Zn5Se4Te (space group I-4m2)
functional: r²SCAN
volume per atom: 23.8 A^3/atom

ReGa2 (space group P63/mmc)
functional: PET-OMat-S (machine-learned potential)
volume per atom: 16.5 A^3/atom

ordered Hg0.5Zn0.5S (space group P3m1), +1.6% uniaxial deformation along [0001]
functional: PW91
volume per atom: 23.1 A^3/atom

Sr2BN2Cl (space group R-3m)
functional: GLLB-SC
average electron effective mass: 0.47 m_e

Pt3PdGe2Si2 (space group Pm)
functional: GGA-PBEsol
volume per atom: 15.4 A^3/atom

MoRh9 (space group P-6m2)
functional: r²SCAN
volume per atom: 13.9 A^3/atom

B2NP (space group R3m)
functional: GGA-PBEsol
bulk elastic modulus: 223 GPa

MgCo6Si6 (space group P6/mmm)
functional: MACE-MPA-0 (machine-learned potential)
remark: without LO-TO splitting
highest optical phonon frequency at Γ: 441 cm⁻¹

NaMnO2 (space group P-1)
functional: GGA-PBE
largest on-site spin moment: 3.508 μ_B
expt.: ordered moment 2.92 μB (for Mn, neutron powder diffraction)

TaRu3 (space group Pm-3m), +1% uniaxial strain along [110]
functional: LAK
near-Fermi-level density of states (DOS, window half-width ≈ 0.2 eV): 1.109 states/eV per atom
average v_F: 4.790 10⁵ m/s

MgTiO3 (space group C2/c)
functional: GGA-PBE
avg. NN distance at the Ti site (4 neighbors): 1.831 angstrom

ordered Si0.5Ge0.5 (space group Pmma), (001)-plane biaxial strain: +1%
functional: GFN1-xTB (tight binding)
volume per atom: 23.3 A^3/atom

In2GaSb3 (space group Imm2)
functional: PET-OMat-S (machine-learned potential)
Hill shear modulus: 19.27 GPa
Hill Young's modulus E_H: 49.36 GPa
Poisson's ratio ν_H in the Hill approximation: 0.281
H_V (empirical estimate): 2.909 GPa
speed of sound (longitudinal, polycrystalline): 3.432 km/s
polycrystalline shear wave velocity: 1.895 km/s

CdAg (space group Pm-3m)
functional: TPSS
near-Fermi-level density of states (DOS, window half-width ≈ 0.2 eV): 0.257 states/eV per atom
average v_F: 15.05 10⁵ m/s

MnFeCoNi (space group Pmm2), (001)-plane biaxial strain: -1.6%
functional: r2SCAN+rVV10
net magnetization: 2.07 μB per atom
expt.: unstrained MnFeCoNi (fcc, Fm-3m): saturation moment per atom 0.19 μB (as-cast, not at 0 K)

ordered Hf0.5Ti0.5O2 (space group R-3m)
functional: GGA-PBEsol
average electron effective mass: 0.95 m_e

Mg2Zn (space group P-6m2)
functional: revPBE
volume per atom: 20.0 A^3/atom

MnWAl2 (space group P4/mmm)
functional: GGA-PBEsol
volume per atom: 14.0 A^3/atom

TiWSn4 (space group Fdd2), (001)-plane biaxial strain: +3%
functional: GGA-PBE
near-Fermi-level density of states (DOS, window half-width ≈ 0.4 eV): 0.634 states/eV per atom
E_strain: 21.93 meV per atom
⟨σ_∥⟩ (tension positive): 4.962 GPa

CsLuC2O6 (space group C2/c), -2% uniaxial deformation along [100]
functional: HSE06@PBE
calculated direct gap E_g,dir: 6.737 eV

ordered Bi2Se0.5Te2.5, freestanding sheet
functional: HSE06@PBE
calculated direct gap E_g,dir: 1.721 eV

AuF2 (space group Pbca)
functional: r2SCAN+rVV10
remark: doubtful
volume per atom: 14.9 A^3/atom

Sr6Co3NiO12 (space group P1)
functional: PBE+U
net magnetization: 0.32 μB per atom

InNbCS (space group R3m)
functional: optB88-vdW
remark: doubtful
directionally averaged hole effective mass (harmonic mean): 0.242 m_e

ordered Sn0.5Si0.5O2 (space group Cmmm), (001)-plane biaxial strain: +1.6%
functional: PET-OMAD-S (machine-learned potential)
wavenumber of the lowest-lying optical phonon at the Brillouin zone centre (negative if imaginary): 154.3 cm⁻¹

CSi5 (space group I-4m2)
functional: PBEsol+D3
near-Fermi-level density of states (DOS, window half-width ≈ 0.2 eV): 0.057 states/eV per atom

β-InSe, (0001)-plane biaxial strain: -4.5%
functional: PBE+D3
volume per atom: 28.5 A^3/atom

Ni2Cu3Al3 (space group C2/m), +3% biaxial strain parallel to (010), zero out-of-plane strain
functional: PET-OMAD-S (machine-learned potential)
E_strain: 16.60 meV per atom
⟨σ_∥⟩ (tension positive): 6.627 GPa

Y6Mn14Fe9 (space group Fm-3m)
functional: GGA-PBE
ΔH_f: 0.02 eV atom⁻¹

Ti2GeO6 (space group C222)
functional: rigid-ion Morse (force field)
volume per atom: 18.5 A^3/atom

ScAsO4 (space group I-4)
functional: GGA-PBE
bulk elastic modulus: 13 GPa

3R-TaS2 (space group R3m)
functional: r2SCAN+D3(BJ)
near-Fermi-level density of states (DOS, window half-width ≈ 0.2 eV): 0.746 states/eV per atom
average v_F: 2.698 10⁵ m/s